DFT results

Compound  Space group  System  Method  Remark  Result  measured
Ba2BiFeO6  R-3m  -  r2SCAN+U  -  volume 14.9 Å³/atom  -
HoHg  Pm-3m  -  DFT-r2SCAN  -  density 12.26 g/cm³; states at Fermi level 0.65 per eV per atom  -
Rb2DyCuSe3  P63/mmc  -  DFT-HSE06  4f levels left out  calculated band gap 1.60 eV  -
FePd(CN)2  R-3m  -  DFT-r2SCAN  -  net magnetic moment 0.00 μB/atom  -
CsCoBr3  P63/mmc  -  r2SCAN+U  -  spin polarisation of a current along its best direction 0.0 %; largest altermagnetic splitting 0.00 eV; mean altermagnetic splitting 0.000 eV; lead of the best altermagnetic order over the best other -0.5 meV per magnetic atom  -
cubic cesium silver iron chloride  -  -  r2SCAN+U+rVV10  -  density 4.03 g/cm³; energy above competing phases -21 meV/atom  -
NaTbSe2  R-3m  -  r2SCAN+rVV10  4f levels left out  calculated band gap 2.14 eV  -
Sr2FeRuO6  P4/mbm  -  a test of r2SCAN's magnetic order (no splitting calculated)  -  mean altermagnetic splitting in HSE06 0.000 eV  -
Rb2ZrF6  P-3m1  -  DFT-PBE  -  net magnetic moment 0.00 μB/atom  -
ZrIn2  I41/amd  no spin  DFT-PBE  -  formation energy -0.29 eV/atom  ZrIn2 (I41/amd): formation enthalpy = -114.6 kJ/mol (298 K, drop solution calorimetry in liquid aluminium)
potassium tetrachloropalladate(II) (K2PdCl4)  C2/m  -  r2SCAN+rVV10  -  volume 27.4 Å³/atom  K2PdCl4 (P4/mmm): volume = 28.77 Å³/atom (diffraction)
W2HI2Br3  Cm  -  r2SCAN+U+rVV10  -  largest atomic moment 1.11 μB; magnetisation 0.00 T; lead of parallel spins over the best other order -116 meV per magnetic atom  -
Th2Au2Sn  Cmmm  -  DFT-r2SCAN  -  density 13.01 g/cm³; energy above competing phases -9 meV/atom; cohesive energy 5.14 eV/atom; states at Fermi level 0.53 per eV per atom  -
Li4AuCl5  P2/c  -  r2SCANh  -  calculated band gap 3.65 eV  -
CuAu3S2  R-3m  -  DFT-r2SCAN  -  mass that the first step takes up as O2 8.9 %  -
cesium oxide (Cs2O)  Fm-3m  -  DFT-r2SCAN  -  calculated least direct gap 2.05 eV  Cs2O (R-3m): smallest direct gap = 2.2 eV (powder, 4.2 K, optical absorption)